First-principles data

* SnGe₂SiO₈ in C2/m, monoclinic: DFT-r2SCAN volume per atom 9.5 A^3/atom
* ordered Hf₀.₇₅Zr₀.₂₅S₂ in P-3m1, trigonal, on the lattice of Hf3TiS8: rVV10 hole conductivity effective mass (directional harmonic mean) 0.621 m₀
* TiSi4C5 in R3m: DFT (LDA) computed minimum direct energy gap 1.517 eV
* VBaO₂S in Pmm2, orthorhombic, no spin: r2SCAN+rVV10 (remark: doubtful: it includes the strain energy of another functional's geometry) ΔE with respect to the FM-initialized state 234.4 meV per V atom
* ordered In₀.₅Ga₀.₅Se in P3m1, trigonal: optB88-vdW hole conductivity effective mass (directional harmonic mean) 0.199 m₀
* 3R-calcium disilicide, -1.2% biaxial strain in the (0001) plane: DFT-PBE volume per atom 22.1 A^3/atom; vs measured: unstrained CaSi2 (P-3m1): volume 22.25 Å³/atom (diffraction)
* TlI, sheet, +1.5% biaxial strain in its plane: DFT-PBEsol conduction band minimum below the vacuum level 2.71 eV
* PbCd₅Se₆ in P-3m1, trigonal: PET-OMAD-S (machine-learned potential) bulk modulus 62 GPa
* WTa₃Se₈ in Cmmm, orthorhombic: rSCAN (remark: doubtful: it includes the strain energy of another functional's geometry) formation enthalpy -0.58 eV atom⁻¹
* Cd₂BaPAs in P4mm, tetragonal: DFT-r2SCAN formation enthalpy -0.64 eV atom⁻¹
* Ga4SiO8 in C2/m: MACE-MPA-0 (machine-learned potential) volume per atom 10.9 A^3/atom
* Al₃YSc₂O₉ in Cmmm, orthorhombic, at 6 GPa: GLLB-SC computed energy gap 4.00 eV
* L12 NiFe₃ in Pm-3m, cubic: WC volume per atom 10.7 A^3/atom
* cubic monostrontium ruthenate: DFT-PBEsol a-axis length 3.911 Å, ρ 6.569 g cm⁻³, average nearest-neighbour interatomic distance 2.118 Å, d_min(O–first shell) 1.956 Å, first-shell O bond distance (max.) 1.956 Å; vs measured: SrRuO3 (orthorhombic, Pnma): density 6.484 g/cm³
* AlIn₆P₄As₃ in R3m, rhombohedral: DFT-PBEsol a-axis length 4.176 Å, lattice constant c 71.77 Å, ρ 4.892 g cm⁻³, average nearest-neighbour interatomic distance 2.530 Å
* TaFeSr₂O₆ in P4/mmm, tetragonal, -0.8% uniaxial strain along [100]: DFT-PBEsol (remark: doubtful) strain energy per atom 0.818 meV atom⁻¹, uniaxial stress σ (positive in tension) -2.636 GPa
* NiPtTe₂ in R3m, rhombohedral, -0.5% biaxial strain in the (0001) plane: PBE+D3(BJ) volume per atom 20.5 A^3/atom
* CuZnO2 in Cm: DFT-PBE volume per atom 12.1 A^3/atom
* ordered In₀.₄Ga₀.₆Sb in I-4m2, tetragonal: PET-OMat-S+D3(BJ) (machine-learned potential) bulk modulus 46 GPa
* WInO₃ in Pm-3m, cubic, +1.5% uniaxial strain along [001]: PET-OMat-S (machine-learned potential) strain energy per atom 2.115 meV atom⁻¹, uniaxial stress σ (positive in tension) 3.150 GPa
* IrRu₃O₈ in Cmmm, orthorhombic, -1% biaxial strain in the (010) plane: DFT-r2SCAN lattice strain Δd/d0 of the (010) planes 0.524 %
* Al₃Co in Pm-3m, cubic, +2.4% uniaxial strain along [111], other dimensions held: DFT (LDA) computed energy gap 0.00 eV
* titanium trialuminide (TiAl₃) in C2/m, monoclinic: DFT-PBE (remark: doubtful: it includes the strain energy of another functional's geometry) formation enthalpy -0.15 eV atom⁻¹; vs measured: TiAl3 (I4/mmm): formation enthalpy -34 kcal/mol
* Ni₇Co₂Fe₃ in Amm2, orthorhombic, +2% uniaxial strain along [001], other dimensions held: DFT-PBEsol computed energy gap 0.00 eV